Computed values

PBEsol gives BaIrIn2 (Cmcm) (at 3 GPa) a DOS within ~0.2 eV of EF of 0.423 states/eV per atom.
optB88-vdW gives MgZnHg2Te4 (I-42m) a hole effective mass (harmonic mean over directions) of 0.094 mₑ, an isotropic shear modulus μ (Hill approximation) of 12.74 GPa, an isotropic Young's modulus in the Voigt–Reuss–Hill (VRH) scheme of 34.80 GPa, an elastic tensor component C11 of 54.19 GPa and an elastic tensor component C12 of 39.36 GPa.
TM gives Al4N2AsSb (Pmm2) an atomic volume of 16.3 Å³ per atom.
r2SCAN predicts that WNb2Pt (Amm2) has a DOS within ~0.2 eV of EF of 0.959 states/eV per atom.
PBEsol gives SnSeO (P31) an electron effective mass of 0.23 mₑ.
PET-OMat-S (machine-learned potential) predicts that Zr2BC (Cmcm) (remark: without LO-TO splitting) has a highest-frequency Γ mode without LO–TO splitting of 621 cm-1.
r2SCAN predicts that CrRu2MgZn (Pmmn) (+2.25% biaxial strain in the (100) plane, other dimensions held) has a DOS within ~0.4 eV of EF of 0.695 states/eV per atom and a half-trace of the in-plane stress tensor (compression negative) of 5.799 GPa.
AM05 predicts that KO3I (P21/m) has an atomic volume of 19.8 Å³ per atom. Measurements on KO3I (P1) find a volume of 17.76 Å³/atom (diffraction).
WC gives TiCoNi2Al4 (P4/mmm) a DOS within ~0.2 eV of EF of 0.539 states/eV per atom.
r2SCAN-L gives MgCdB4 (Pmma) (remark: doubtful: it includes the strain energy of another functional's geometry) a ΔE vs. Pmmm order of 4.772 meV/atom.
r2SCAN-L gives Hf2CN (P4/mmm) an atomic volume of 12.0 Å³ per atom.
evGW0@r2SCAN predicts that NaHg2GaSe3S (Cm) (on the lattice of AgHg2GaSe3S) has a theoretical bandgap of 1.42 eV.
LDA gives FeTi2Ga2 (P4/mbm) (+3% biaxial strain in the (001) plane) a theoretical bandgap of 0.00 eV.
LDA predicts that C5H6N2O5 (P-1) (at 1 GPa) has a theoretical bandgap of 2.26 eV.
DSH predicts that Na2MgSiS4 (I-42m) has a theoretical bandgap of 4.98 eV.
r2SCAN gives YPt4Ag (F-43m) a DOS within ~0.2 eV of EF of 0.673 states/eV per atom.
MACE-MPA-0 (machine-learned potential) predicts that Pt2Rh3Al5 (P4/mmm) has a bulk modulus B of 189 GPa.
HSE06 predicts that ScPb2TaO6 (I4/m) (at 6 GPa) has a theoretical lowest direct band-gap energy E_dir of 3.447 eV.
r2SCAN predicts that Sr2Ta2O7 (strontium pyrotantalate) (Cmc21) (+1.5% uniaxial strain along [010]) has an atomic volume of 14.2 Å³ per atom. As measured, unstrained Sr2Ta2O7 (Cmc21) has a volume of 13.84 Å³/atom (diffraction).
OFR2 gives Al5PSb4 (R3m) a theoretical lowest direct band-gap energy E_dir of 0.460 eV.
HSE06 predicts that Ga4Al3In3P4Sb6 (Cm) (at 1.5 GPa) has a theoretical lowest direct band-gap energy E_dir of 0.710 eV.
HSE06 predicts that Cs2MnF6 (P-3m1) (+2% biaxial strain in the (0001) plane) has a theoretical bandgap of 5.44 eV.
PET-OMat-S (machine-learned potential) predicts that SrMg2Hg2 (I4/mmm) (remark: without LO-TO splitting) has a highest-frequency Γ mode without LO–TO splitting of 223 cm-1.
PBEsol predicts that Sc3Al2Ga2N7 (R3m) has an atomic volume of 9.9 Å³ per atom.
r2SCAN predicts that Mn3N (P6322) (remark: doubtful) has an atomic volume of 11.6 Å³ per atom.
MACE-MPA-0 (machine-learned potential) gives TlPrS2 (R-3m) an atomic volume of 29.1 Å³ per atom.
PBEsol gives Cs2SO3 (P-3m1) (remark: without LO-TO splitting) a highest-frequency Γ mode without LO–TO splitting of 920 cm-1.
PET-OMat-S (machine-learned potential) predicts that μ-phase Ta6Ni7 has an elastic tensor component C44 of 75.34 GPa, a polycrystalline Poisson's ratio ν (Hill average) of 0.324, a polycrystalline longitudinal sound velocity of 4.768 km s⁻¹, a transverse sound velocity vt of the polycrystalline aggregate of 2.432 km s⁻¹ and a Debye characteristic temperature from elastic data of 337.8 K.
r2SCAN gives an isolated sheet of GeBiSbSe4 a ⟨dNN⟩ of 2.795 Å, a thickness d from the bottommost to the topmost atom of 10.21 Å, a cell length a of 4.061 Å, a b of 7.046 Å and a mean distance between the Se site and its first-shell neighbors of 2.900 Å.
r2SCAN predicts that KBaHgSb (P4/nmm) has a strong optical absorption onset E_onset at 10 μm⁻¹ of 1.356 eV, a reflectance (589 nm) of 50.96 %, a 589 nm refractive index of 4.027, a 193 nm refractive index of 1.230 and an imaginary refractive index (193 nm) of 1.703.
BEEF-vdW gives Zr4MoN5 (R-3m) a theoretical bandgap of 0.00 eV.
HSE06+BSE gives LuScCu2O2Se2 (P4mm) (at 20 GPa) a refractive index at 589 nm including excitonic effects of 3.006.